r2SCAN run on wurtzite AlAs in P63mc finished: energy relative to the zinc blende structure = 6.61 meV/atom
PET-OMat-S (machine-learned potential) run on TiRh2 in Cmmm finished: volume = 14.5 Å³ per atom
PBEsol+DMFT run on Fe2BiSbO8 in Immm, +1.6% uniaxial strain parallel to [100] finished: largest lasting moment of a d shell in the paramagnet = 4.702 μB, largest instantaneous moment of a d shell = 4.731 μB
HISS run on YRuGa in P-62m, fixed ScRuGa cell finished: density of states within about 0.2 eV of the Fermi level = 0.396 states/eV per atom
r2SCAN+D3(BJ) run on La2H2ClI3 in P3m1 finished: hole mass (harmonic mean over directions) = 1.850 m_e
HSE06 run on Ba2Cu2CoO2S2 in I4/mmm, under 6 GPa pressure finished: largest spin moment on one atom = 2.413 μB [experiment: Ba2Cu2CoO2S2 (I4/mmm) at ambient pressure: ordered moment 4.45 μB (for Co, powder neutron diffraction)]
PBEsol run on rutile SnO2 in P42/mnm, -2% isotropic strain within the (110) plane finished: energy relative to the unstrained cell = 17.14 meV/atom, mean in-plane stress, positive in tension = -11.33 GPa
MACE-MPA-0 (machine-learned potential) run on La4Cu2AuGe in Pmm2 finished: shear modulus (Hill average) = 11.55 GPa, Young's modulus (Hill average) = 31.90 GPa, highest zone-centre vibration of the computed cell = 139.5 cm⁻¹, energy of mixing from La4Au3Ge and La4Cu3Ge in the Pmm2 structure = 1.845 meV/atom, Poisson's ratio (Hill average) = 0.381, longitudinal speed of sound in a polycrystal = 2.849 km/s
LDA run on YScCu2Ga2 in P-3m1 finished: theoretical band gap = 0.00 eV
PET-MAD-S 1.6 (machine-learned potential) run on CsRbCu2BrCl3 in Cm finished: energy of formation = -1.37 eV per atom
AM05 run on AuIn2Ga in R3m finished: density of states within about 0.2 eV of the Fermi level = 0.346 states/eV per atom, mean Fermi velocity = 10.93 10⁵ m/s
r2SCAN+SOC run on NaMgLa2 in Pmm2 finished: energy of formation = 0.10 eV per atom
SevenNet-l3i5 (machine-learned potential) run on HfZrTi2Nb2N6 in Amm2 finished: volume = 11.0 Å³ per atom
DD-PBE0 run on 6H-SiC finished: theoretical smallest direct gap = 4.086 eV [experiment: SiC (3C, F-43m): smallest direct gap 6.0 eV (298 K)]
r2SCAN run on CaTe in P63/mmc, +1% uniaxial strain parallel to [1-100] finished: lattice constant a = 4.490 Å, lattice constant c = 7.636 Å, density = 4.205 g/cm³, mean distance to the nearest neighbour = 3.209 Å, shortest distance from Te to its first shell of neighbours = 3.209 Å, longest distance from Te to its first shell of neighbours = 3.219 Å [experiment: unstrained CaTe (B1, Fm-3m): density 4.33 g/cm³]
TASK run on PbAg2S2 in P-3m1 finished: mean electron mass = 0.23 electron masses
PET-OMAD-S (machine-learned potential) run on Cd6S5Se in R3m finished: volume = 25.3 Å³ per atom
PBEsol run on InAlSe2 in C2/c finished: shear modulus (Hill average) = 12.90 GPa, Young's modulus (Hill average) = 32.57 GPa, Poisson's ratio (Hill average) = 0.262, longitudinal speed of sound in a polycrystal = 2.844 km/s, transverse speed of sound in a polycrystal = 1.615 km/s, elastic Debye temperature = 182.4 K
GLLB-SC run on TiSiC2 in R3m, at 1.5 GPa finished: theoretical band gap = 2.33 eV
MACE-MPA-0+D3(BJ) (machine-learned potential) run on Cs4KCuO2Te in P4/mmm finished: elastic constant C44 = 8.53 GPa, Poisson's ratio (Hill average) = 0.304, longitudinal speed of sound in a polycrystal = 3.006 km/s, transverse speed of sound in a polycrystal = 1.596 km/s, elastic Debye temperature = 161.8 K
HSE06 run on Ir2GaAl in P4/mmm finished: density of states within about 0.2 eV of the Fermi level = 0.175 states/eV per atom, mean Fermi velocity = 5.726 10⁵ m/s
optB88-vdW run on In4AlAs3Sb2 in R3m, -1.5% isotropic strain within the (0001) plane finished: density of states within about 0.2 eV of the Fermi level = 0.037 states/eV per atom
HSE06 run on Au2CrO2 in P-3m1, +1% isotropic strain within the (0001) plane (remark: doubtful: the k-mesh, or the interpolation on it, may be too coarse) finished: net moment = 0.59 μB per atom
PBEsol run on CaLa2PtO in P4/mmm finished: lowest optical phonon at the zone centre (negative if imaginary) = 26.38 cm⁻¹
r2SCAN run on Zn4SSe2Te in C2/m finished: lowest optical phonon at the zone centre (negative if imaginary) = -67.12 cm⁻¹
r2SCAN run on InGa2AlSb4 in Amm2, -1% isotropic strain within the (100) plane finished: lattice constant a = 4.447 Å, lattice constant b = 8.747 Å, lattice constant c = 12.39 Å, density = 5.295 g/cm³, mean distance to the nearest neighbour = 2.667 Å, shortest distance from Al to its first shell of neighbours = 2.666 Å
DD-PBE0 run on TiGeO4 in P2/c, fixed SnGeO4 cell finished: theoretical band gap = 3.66 eV
HSE06 run on ordered CaS0.5Se0.5 in R-3m, +0.75% uniaxial strain parallel to [0001] finished: theoretical band gap = 3.10 eV
r2SCAN run on ordered AlAs0.5Sb0.5 in P3m1, +0.5% isotropic strain within the (0001) plane finished: energy relative to the unstrained cell = 0.582 meV/atom, mean in-plane stress, positive in tension = 0.716 GPa
AM05 run on CsNaTe in P-6m2 finished: mean electron mass = 0.24 electron masses
HSE06+D3(BJ) run on Sn3SeS5 in P3m1 finished: theoretical smallest direct gap = 2.143 eV
SevenNet-l3i5 (machine-learned potential) run on TiTaAl4 in Amm2 finished: bulk modulus = 126 GPa